Computed values

ZrSe$_2$ (zirconium diselenide), two-dimensional structure, in the SnSe$_2$ lattice
functional: HSEsol
computed band gap: 1.25 eV

Ta6AlSnC4 (P-6m2)
functional: DFT (PBEsol)
computed band gap: 0.00 eV

rock-salt NaBr (Fm-3m)
functional: DFT (PBEsol)
hole mass (harmonic mean over directions): 0.958 m_e

GePb (F$\bar{4}$3m)
functional: PW91
formation energy: 0.24 eV per atom

GeSi (I$\bar{4}$m2)
functional: r2SCAN meta-GGA
density of states within about 0.2 eV of the Fermi level: 0.339 states/eV per atom

trigonal WReSe₃Te (P3m1)
functional: PBE+D3(BJ)
bulk modulus: 54 GPa

HgSe$_3$Te$_3$Zn$_5$ (P3m1)
functional: PET-OMAD-S+D3(BJ) (machine-learned potential)
remark: without LO-TO splitting
highest zone-center phonon frequency: 238 cm⁻¹

SnGe3O8 (Immm)
functional: GLLB-SC
hole mass (harmonic mean over directions): 1.705 m_e

CCaNa$_4$S (P$\bar{6}$m2), +3% shear, axes [11$\bar{2}$0] and [0001]
functional: DFT (PBE)
energy relative to the unstrained cell: 0.475 meV/atom
shear stress: 0.214 GPa

BaNiS2 (P4/nmm), -1% uniaxial strain along [001]
functional: DFT (PBE)
density of states within about 0.2 eV of the Fermi level: 0.498 states/eV per atom
energy relative to the unstrained cell: 0.794 meV/atom
uniaxial stress, positive in tension: -1.037 GPa

Ag$_2$Ru (Fm$\bar{3}$m)
functional: DFT (PBEsol)
remark: without LO-TO splitting
highest zone-center phonon frequency: 192 cm⁻¹

B$_8$Cr$_6$NbRu$_6$ (P6/m)
functional: DFT (PBE)
formation energy: -0.33 eV per atom

body-centered cubic niobium metal
functional: CHGNet 0.3.0 (machine-learned potential)
longitudinal speed of sound in a polycrystal: 4.161 km/s
transverse speed of sound in a polycrystal: 1.077 km/s
elastic Debye temperature: 138.4 K
measured: longitudinal speed of sound = 5068 m/s (293 K), transverse speed of sound = 2092 m/s (293 K), Debye temperature = 275 K (bcc, 298 K)

Li$_2$ZrF$_6$ (lithium hexafluorozirconate) (P$\bar{3}$1m), -1% biaxial strain parallel to (0001)
functional: DFT-LDA
remark: doubtful
hole mass (harmonic mean over directions): 3.889 m_e

MoSSe, two-dimensional structure
functional: WC
hole mass (harmonic mean over directions): 0.662 m_e

In2GaAlS6 (Cm)
functional: DFT (PBEsol)
remark: doubtful: the result may have an error that comes from the set-up or the analysis
mean distance from the S site to its first shell of neighbours: 2.496 Å

Mn$_4$O$_8$Zn (C2/m)
functional: DFT (PBE)
volume: 11.4 Å³ per atom

CHf$_2$N$_2$Ti (I4/mmm)
functional: DFT (PBE)
volume: 11.2 Å³ per atom

ClF$_2$La$_2$Sb (P4mm)
functional: DFT (PBE)
remark: doubtful: the gap is so narrow that the bands may be inverted
mean electron effective mass: 0.16 electron masses

trigonal tellurium, under uniaxial strain of +2% in the [11$\bar{2}$0] direction
functional: PBE+D3(BJ)
lowest optical phonon at the zone centre (negative if imaginary): 79.98 cm⁻¹

NbRu$_3$TaTi (Pmm2), at 4 GPa
functional: DFT (PBEsol)
density of states within about 0.4 eV of the Fermi level: 0.785 states/eV per atom

HfNb$_2$O$_8$Zr (Pmm2), -0.5% biaxial strain parallel to (001)
functional: PW91
volume: 11.0 Å³ per atom

AsIn$_4$N$_3$ (P$\bar{4}$3m), +2.25% [111] uniaxial strain, lateral dimensions fixed
functional: PET-MAD-S 1.6 (machine-learned potential)
energy relative to the unstrained cell: 5.179 meV/atom
uniaxial stress, positive in tension: 3.975 GPa

Ti3SiO8 (C2/m), +2% biaxial strain in the (001) plane
functional: rigid-ion Morse (force field)
energy relative to the unstrained cell: 10.41 meV/atom
mean in-plane stress, positive in tension: 8.239 GPa

CoPt5GeSi5 (Pm)
functional: MACE-MPA-0 (machine-learned potential)
bulk modulus: 191 GPa

Si$_7$Sn (P2$_1$/m), under uniaxial strain of +0.8% in the [001] direction
functional: DFT-LDA
longest distance from Sn to its first shell of neighbours: 2.683 Å
mean transverse strain: -0.215 %

ScInAlN3 (P-3m1), P-3m1 order with 17% unlike pairs
functional: PBE0
remark: doubtful: it includes the strain energy of another functional's geometry
energy relative to the P-3m1 order with 33% unlike pairs: -5.188 meV/atom

LiGaO2 (P3m1)
functional: HSE06@PBE
computed band gap: 2.35 eV
measured: LiGaO2 (Pna21): band gap = 5.6 eV (powder, optical band gap)

CFeMn$_2$Sn (P4/mmm)
functional: MACE-MPA-0 (machine-learned potential)
lowest optical phonon at the zone centre (negative if imaginary): 114.4 cm⁻¹

Hf$_3$N$_4$Zr (Pm$\bar{3}$m)
functional: DFT (PBEsol)
bulk modulus: 288 GPa

HfO$_6$V$_2$ (C222), FM
functional: DFT-LDA
computed band gap: 0.00 eV

P$_2$S$_6$Zr (Fdd2)
functional: r2SCAN meta-GGA
formation energy: -0.83 eV per atom